Crystal  Space group  Case  Functional  Remark  Result  experiment
Ni3Si  Pm-3m, No. 221  +2% uniaxial strain along [110]  PET-OMAD-S (machine-learned potential)  -  volume 10.5 Å³ per atom  -
Mg2CdZnTe4  P-4m2, No. 115  at 1.5 GPa  r2SCAN  -  static dielectric constant κ 8.6  -
ordered ZnS0.4Se0.6  Imm2, No. 44  -1.2% uniaxial strain along [010]  PBEsol  -  strain energy 0.823 meV atom⁻¹; σ (uniaxial, tension positive) -1.047 GPa  -
Au5Ag  P-62m, No. 189  +1.5% shear strain between [0001] and [11-20]  PET-OMAD-S (machine-learned potential)  -  strain energy 0.350 meV atom⁻¹; tangential stress 0.428 GPa  -
CuAgZnSiS4  I-4, No. 82  -  r²SCAN0  -  computed VBM–CBM gap 3.42 eV  -
Ag2CdSiSe4  I-42m  -0.5% uniaxial strain along [001]  HSE06  -  volume 25.9 Å³ per atom  -
Ge3Si6C  Cm, No. 8  +3% uniaxial strain along [001]  GFN1-xTB (tight binding)  -  computed direct gap E_g,dir 0.552 eV  -
MgCd2S3  Immm, No. 71  -  B1WC  -  computed VBM–CBM gap 1.59 eV  -
SrCa2SSe2  Immm, No. 71  -  LDA  -  formation energy from the elements -2.17 eV atom⁻¹  -
Nb2VN3  Amm2, No. 38  -  HSE06  -  computed VBM–CBM gap 0.00 eV  -
KAgZn3S2O2  Cm, No. 8  -  r²SCAN+rVV10  doubtful: the cell and its end members may not have kept one structure  ΔE_mix vs. Cm KAgZn3O4 and Cm KAgZn3S4 63.58 meV atom⁻¹  -
SrCu2SiS4  I-42m  +3.6% biaxial strain in the (001) plane  SevenNet-0 (machine-learned potential)  -  lowest optical-branch frequency at the BZ center (negative for an imaginary mode) -39.00 1/cm  -
Hf2CSi  P63/mmc, No. 194  -  PBEsol  -  lowest optical-branch frequency at the BZ center (negative for an imaginary mode) 65.01 1/cm  -
Sr2CdO3  Imm2, No. 44  +2.4% biaxial strain in the (001) plane, other dimensions held  r2SCAN  -  strain energy 12.00 meV atom⁻¹; average in-plane stress (σ_xx + σ_yy)/2 (tensile > 0) 4.706 GPa  -
Ti3Mn  Immm, No. 71  at 4.5 GPa  r2SCAN  -  volume 14.7 Å³ per atom  -
HfSnGe2O8  I-4, No. 82  -  PBEsol  -  effective mass of electrons 0.28 m_e  -
MoSi2-type Au2Al  I4/mmm, No. 139  +1.6% uniaxial strain along [110]  HSE06  -  lowest optical-branch frequency at the BZ center (negative for an imaginary mode) 78.87 1/cm  -
Fr2CuAgTiS4  C222, No. 21  +2% uniaxial strain along [010]  PBEsol  -  lowest optical-branch frequency at the BZ center (negative for an imaginary mode) 20.27 1/cm; direction-averaged optical dielectric constant 5.568; directionally averaged long-wavelength refractive index 2.360  -
PdCuO2  R-3m, No. 166  -  PET-OMat-S (machine-learned potential)  -  G_VRH 39.50 GPa; Young's modulus (Voigt–Reuss–Hill average) 109.0 GPa; elastic stiffness coefficient c11 168.2 GPa; elastic stiffness coefficient c12 111.9 GPa; elastic stiffness coefficient c13 118.1 GPa; elastic stiffness coefficient c33 448.4 GPa  -
Ti3Ru  Immm, No. 71  -  r2SCAN  -  volume 15.7 Å³ per atom  -
Zn3Al  R-3m  -  r²SCAN+SOC  doubtful  electronic DOS in a window of about ±0.2 eV centered on the Fermi energy 0.249 states/eV per atom; Fermi-surface average of v_F 11.94 10⁵ m/s  -
Cs2FCl  R-3m, No. 166  -  M06-2X  -  computed direct gap E_g,dir 8.060 eV  -
Cd6ZnTe7  R3m, No. 160  -  HSE06  -  a-axis length 4.596 Å; c 79.03 Å; D_calc 5.627 g/cm³; ⟨d_NN⟩ 2.801 Å  -
BeZn4Se5  I-4, No. 82  -  MACE-MPA-0 (machine-learned potential)  -  volume 22.4 Å³ per atom  -
CdB2O4  Cccm  -  PBEsol  without LO-TO splitting  ω_max(Γ) 1218 1/cm  -
CoPt3  Pm-3m  +1.5% biaxial strain in the (001) plane  PBEsol  without LO-TO splitting  ω_max(Γ) 202 1/cm  -
Nb5Mo3  P4/mmm  at 4.5 GPa  PET-OMat-S (machine-learned potential)  without LO-TO splitting  ω_max(Γ) 256 1/cm  -
NbS2  R-3m  -1.5% biaxial strain in the (0001) plane  GFN1-xTB (tight binding)  without LO-TO splitting  ω_max(Γ) 367 1/cm  unstrained NbS2 (3-layer polytype, R3m): highest zone-centre phonon 450 cm⁻¹ (Raman spectroscopy)
Ba2CdS3  Immm, No. 71  -  r2SCAN  -  lowest optical-branch frequency at the BZ center (negative for an imaginary mode) -100.9 1/cm; direction-averaged optical dielectric constant 5.418; directionally averaged long-wavelength refractive index 2.328  -
ordered GaAs0.2Sb0.8  Cm, No. 8  -  PBEsol  -  volume 27.3 Å³ per atom  -
Cu2CdGeSeTe3  Cm  +1.5% biaxial strain in the (001) plane  r2SCAN  without LO-TO splitting  ω_max(Γ) 231 1/cm  -
V5Ir  Cmmm, No. 65  -  MACE-MPA-0 (machine-learned potential)  -  volume 13.6 Å³ per atom  -